Simulation summary

Calculations on monoclinic ordered Hg0.5Zn0.5S0.25Te0.75 (Pm, no. 6) (at 4 GPa) with PET-OMat-S (machine-learned potential) yield a volume of 28.1 Å³/atom. Calculations on tetragonal NbVO5 (P4/nmm, no. 129) (at 6 GPa) with PBEsol+U yield a volume of 12.7 Å³/atom. Calculations on trigonal InAlNSb (P3m1, no. 156) with PBEsol yield a volume of 21.3 Å³/atom. Calculations on LaCuAl6 (P4/mmm) with PBEsol yield a volume of 18.9 Å³/atom. With PBEsol, we obtain for Zr2Pt2SnSi (R3m) a volume of 19.9 Å³/atom. Calculations on orthorhombic Co6Zn3Si2Ge (Cmmm, no. 65) (+2% biaxial strain in the (001) plane) with SevenNet-0 (machine-learned potential) yield a volume of 11.7 Å³/atom. Calculations on tetragonal Sn2PbSi (I-42d, no. 122) with HSE06 yield a volume of 32.0 Å³/atom. Calculations on trigonal SbS (P-3m1, no. 164) with HSE06+D3(BJ) yield a volume of 23.9 Å³/atom. With PBEsol, we obtain for trigonal Ti5MoAl2C4 (P3m1, no. 156) a volume of 12.3 Å³/atom. Calculations on hexagonal NaLuO2 (P6_3/mmc, no. 194) (+1% uniaxial strain along [1-100]) with r2SCAN yield a volume of 13.3 Å³/atom. With r2SCAN, we obtain for InTaO4 (Cmmm) a volume of 12.4 Å³/atom. Experimentally, InTaO4 (P2/c) has a volume of 11.98 Å³/atom (diffraction). With PBEsol, we obtain for WTiRu6 (P-6m2) a volume of 13.8 Å³/atom. With HSE06, we obtain for tetragonal EuZn2GaSi (I4mm, no. 107) a volume of 19.3 Å³/atom. With PET-MAD-S 1.6 (machine-learned potential), we obtain for orthorhombic RbNa2H3 (Immm, no. 71) a volume of 17.9 Å³/atom. With PBEsol, we obtain for rhombohedral In4Ga3P3As4 (R3m, no. 160) (+1.5% uniaxial strain along [0001]) a volume of 24.8 Å³/atom. With MACE-MPA-0 (machine-learned potential), we obtain for hexagonal NbO (P-6m2, no. 187) a volume of 11.2 Å³/atom. Experiment gives NbO (Pm-3m) a volume of 12.44 Å³/atom (diffraction). With HSE06, we obtain for monoclinic BaRaPdO3 (C2/c, no. 15) a volume of 18.0 Å³/atom. Calculations on orthorhombic ScZn2 (Cmmm, no. 65) with PET-MAD-S 1.6 (machine-learned potential) yield a volume of 17.1 Å³/atom. With r2SCAN, we obtain for tetragonal BaMg2AgAu (I4mm, no. 107) a volume of 25.9 Å³/atom. Calculations on Hf2TiSe3S3 (P1) (at 4.5 GPa) with HSE06+D3(BJ) yield a volume of 19.8 Å³/atom. With r2SCAN, we obtain for rhombohedral Sc2SnC (R-3m, no. 166) a volume of 18.3 Å³/atom. Calculations on CdMg4S4Se (I-4m2) with LDA yield a volume of 23.5 Å³/atom. With r2SCAN, we obtain for tetragonal LiAlS2 (I-42d, no. 122) a volume of 19.8 Å³/atom. With PBEsol+D3, we obtain for tetragonal CsNaCdTe2 (I-4m2, no. 119) a volume of 34.3 Å³/atom.